First-principles data

| formula | space group | system | lab value | method | remark | result |
|---|---|---|---|---|---|---|
| ZrTaNb2N4 | P-6m2 | ε_[0001] = -3%, uniaxial | - | r²SCAN | - | lattice constant a 3.028 angstrom; c lattice constant 10.85 angstrom; D_calc 9.914 g cm⁻³; average nearest-neighbor distance 2.194 angstrom; minimum first-shell coordination distance d_min of Ta 2.200 angstrom; distance from Ta to its farthest first-shell neighbor 2.200 angstrom |
| PdSe | P63/mmc | - | PdSe (P42/mbc): volume 19.50 Å³/atom (153 K, diffraction) | SevenNet-l3i5 (machine-learned potential) | - | volume per atom 19.0 Å^3/atom |
| ordered In0.5Al0.5Bi | P-4m2 | under biaxial strain of +1.6% in the (001) plane | - | revPBE | - | volume per atom 37.9 Å^3/atom |
| L12 Pt3Fe | Pm-3m | - | - | GGA-PBEsol | not the ground state | K0 255 GPa |
| ScNbSn4 | I422 | under biaxial strain of -1.5% in the (110) plane | - | GGA-PBEsol | - | lattice constant a 6.995 angstrom; c lattice constant 5.507 angstrom; D_calc 7.553 g cm⁻³; average nearest-neighbor distance 2.894 angstrom; minimum first-shell coordination distance d_min of Sn 2.946 angstrom; distance from Sn to its farthest first-shell neighbor 3.760 angstrom |
| ordered Sn0.4Si0.6 | Cm | under biaxial strain of +2% in the (001) plane | - | PBE0@PBE | doubtful: the step to a band edge, which was taken from another method's bands, may not hold here | calculated bandgap 1.17 eV |
| Sc2Pb2S5 | - | 2D sheet | - | GGA-PBEsol | - | hole eff. mass (directional harmonic avg.) 5.278 mₑ |
| In2Sb2AlP5 | Cm | - | - | GGA-PBEsol | - | formation energy 0.06 eV/atom |
| LaGaSe3 | Pm-3m | - | - | PBE+D3(BJ) | - | D(E) averaged from about 0.2 eV below to about 0.2 eV above EF 0.329 states/eV per atom |
| Zr2TiVC4 | Pmmm | - | - | SevenNet-l3i5 (machine-learned potential) | - | K0 231 GPa |
| FePtPd3Ni3 | P-4m2 | - | - | LDA | - | magnetization M 0.79 Bohr magnetons per atom |
| K5CuSe3 | P-62m | +1.5% biaxial strain in the (0001) plane | - | PET-OMat-S (machine-learned potential) | - | volume per atom 37.5 Å^3/atom |
| ordered W0.5Mo0.5Se0.5Te1.5 | P3m1 | under biaxial strain of -1.2% in the (0001) plane | - | rev-vdW-DF2 | - | εzz (z normal to the (0001) plane) 0.587 % |
| AlBN2 | P3m1 | -1.5% biaxial strain in the (0001) plane | - | GGA-PBEsol | - | strain energy Es 7.118 meV atom⁻¹; average in-plane normal stress (+ tensile, − compressive) -9.409 GPa |
| Co2WMoO8 | P2 | - | - | HSE03 | - | calculated bandgap 2.25 eV |
| VCuI2H | P2/m | at the lattice parameters of VCuI2F | - | HSE | - | magnetization M 0.00 Bohr magnetons per atom |